Computed values

* PaRu₂In (Fm3̄m), +1.6% isotropic strain within the (001) plane: DFT-PBEsol density ρ 12.51 g/cc, mean distance to the closest neighbouring atom 2.870 angstrom, smallest first-neighbour distance of protactinium 2.870 angstrom, maximum first-shell Pa–neighbour separation r_max 2.870 angstrom, strain along the (001) plane normal -1.996 %
* Li2MgSn (F-43m): DFT-r2SCAN density ρ 3.380 g/cc, mean distance to the closest neighbouring atom 2.925 angstrom, a 6.756 angstrom, average distance from the Sn site to its 8 nearest neighbors 2.925 angstrom
* Zn₃MgO (Pm3̄m): DFT-r2SCAN density ρ 5.141 g/cc, mean distance to the closest neighbouring atom 2.297 angstrom, a 4.243 angstrom, average distance from the Zn site to its 2 nearest neighbors 2.121 angstrom
* TiAgZn2 (Fm-3m): DFT-r2SCAN density ρ 7.846 g/cc, mean distance to the closest neighbouring atom 2.700 angstrom, a 6.236 angstrom, average distance from the Ti site to its 8 nearest neighbors 2.700 angstrom
* CsInI3 (R-3): DFT-PBEsol density ρ 4.793 g/cc, mean distance to the closest neighbouring atom 3.210 angstrom, a 8.522 angstrom, c-axis lattice parameter 20.77 angstrom, average distance from the I site to its 2 nearest neighbors 3.016 angstrom
* ZrPdSi (P-62m): DFT-r2SCAN density ρ 7.577 g/cc, mean distance to the closest neighbouring atom 2.601 angstrom, a 6.642 angstrom, c-axis lattice parameter 3.884 angstrom, shortest distance between palladium and a neighbouring atom 2.519 angstrom
* InGaBi2 (Ama2): DFT-PBEsol density ρ 7.238 g/cc, mean distance to the closest neighbouring atom 2.775 angstrom, a 9.225 angstrom, cell parameter along the b axis 9.214 angstrom, c-axis lattice parameter 13.01 angstrom
* MgNiGa₅ (P4/mmm): DFT-PBEsol density ρ 6.315 g/cc, mean distance to the closest neighbouring atom 2.576 angstrom, a 4.136 angstrom, c-axis lattice parameter 6.633 angstrom, average distance from the Mg site to its 14 nearest neighbors 2.948 angstrom
* MgTaRuPt (F4̄3m): DFT-r2SCAN density ρ 13.32 g/cc, mean distance to the closest neighbouring atom 2.728 angstrom, a 6.300 angstrom, average distance from the Pt site to its 8 nearest neighbors 2.728 angstrom
* NbV₂C₂ (R3̄m): DFT-r2SCAN density ρ 6.526 g/cc, mean distance to the closest neighbouring atom 2.060 angstrom, a 3.023 angstrom, c-axis lattice parameter 21.10 angstrom, average distance from the Nb site to its 6 nearest neighbors 2.234 angstrom
* Ca₂Ir₄ZnGa₃ (P4̄m2): DFT-r2SCAN density ρ 10.36 g/cc, mean distance to the closest neighbouring atom 2.612 angstrom, a 4.180 angstrom, c-axis lattice parameter 10.31 angstrom, average first-shell bond length around the Ga site 2.482 angstrom
* HgMg3S3Te (R3m): DFT-r2SCAN density ρ 4.023 g/cc, mean distance to the closest neighbouring atom 2.516 angstrom, a 4.161 angstrom, c-axis lattice parameter 41.07 angstrom, average distance from the Mg site to its 4 nearest neighbors 2.518 angstrom
* CePd2Zn3 (P6/mmm): DFT-PBEsol density ρ 8.925 g/cc, mean distance to the closest neighbouring atom 2.689 angstrom, a 5.232 angstrom, c-axis lattice parameter 4.309 angstrom, average distance from the Pd site to its 12 nearest neighbors 2.826 angstrom [experiment: a = 5.384, c = 4.277 Å (X-ray diffraction)]
* V6Zn2N (P4/mmm): DFT-r2SCAN density ρ 6.684 g/cc, mean distance to the closest neighbouring atom 2.248 angstrom, a 4.001 angstrom, c-axis lattice parameter 6.989 angstrom, average first-shell bond length around the V site 2.529 angstrom
* GdCdAsO (P4/nmm): DFT-PBEsol density ρ 8.015 g/cc, mean distance to the closest neighbouring atom 2.522 angstrom, a 4.080 angstrom, c-axis lattice parameter 8.975 angstrom, average distance from the Cd site to its 8 nearest neighbors 2.816 angstrom
* Sr₃Pb₂O₇ (Cmcm): DFT-r2SCAN density ρ 6.965 g/cc, mean distance to the closest neighbouring atom 2.231 angstrom, a 20.83 angstrom, cell parameter along the b axis 6.084 angstrom, c-axis lattice parameter 5.940 angstrom, average distance from the Pb site to its 6 nearest neighbors 2.170 angstrom
* HfTiTe4 (C2/m): r2SCAN+D3(BJ) density ρ 7.047 g/cc, mean distance to the closest neighbouring atom 2.799 angstrom, a 13.32 angstrom, cell parameter along the b axis 15.52 angstrom, c-axis lattice parameter 9.453 angstrom, β angle of the conventional unit cell 134.7 °
* LaY₃Zn₃Ga (R3̄m), R3̄m atomic arrangement with 25% mixed pairs: DFT-r2SCAN density ρ 5.878 g/cc, mean distance to the closest neighbouring atom 3.061 angstrom, a 5.108 angstrom, c-axis lattice parameter 50.36 angstrom
* Ni₈AgAu₃ (P6̄m2): DFT-PBEsol density ρ 12.60 g/cc, mean distance to the closest neighbouring atom 2.456 angstrom, a 4.218 angstrom, c-axis lattice parameter 9.995 angstrom, average distance from the Au site to its 11 nearest neighbors 2.612 angstrom
* AgCu4 (P42/m): DFT-PBEsol density ρ 9.642 g/cc, mean distance to the closest neighbouring atom 2.528 angstrom, a 5.794 angstrom, c-axis lattice parameter 7.430 angstrom, average distance from the Ag site to its 12 nearest neighbors 2.626 angstrom
* Co2SiGe (P21): DFT-PBEsol density ρ 8.084 g/cc, mean distance to the closest neighbouring atom 2.320 angstrom, a 4.474 angstrom, cell parameter along the b axis 4.476 angstrom, c-axis lattice parameter 4.485 angstrom, β angle of the conventional unit cell 90.55 °
* ZrV2Ti3Ge2Si (Amm2): DFT-r2SCAN density ρ 5.908 g/cc, mean distance to the closest neighbouring atom 2.563 angstrom, a 3.563 angstrom, cell parameter along the b axis 11.85 angstrom, c-axis lattice parameter 6.792 angstrom, average distance from the V site to its 11 nearest neighbors 2.853 angstrom
* HfPt₂Se₆ (C2/m): r2SCAN+rVV10 density ρ 8.354 g/cc, mean distance to the closest neighbouring atom 2.536 angstrom, a 13.87 angstrom, cell parameter along the b axis 3.730 angstrom, c-axis lattice parameter 8.305 angstrom, β angle of the conventional unit cell 105.3 °
* Li3AgLu4S8 (P-3m1): DFT-r2SCAN density ρ 5.646 g/cc, mean distance to the closest neighbouring atom 2.691 angstrom, a 7.582 angstrom, c-axis lattice parameter 6.410 angstrom, average distance from the S site to its 6 nearest neighbors 2.713 angstrom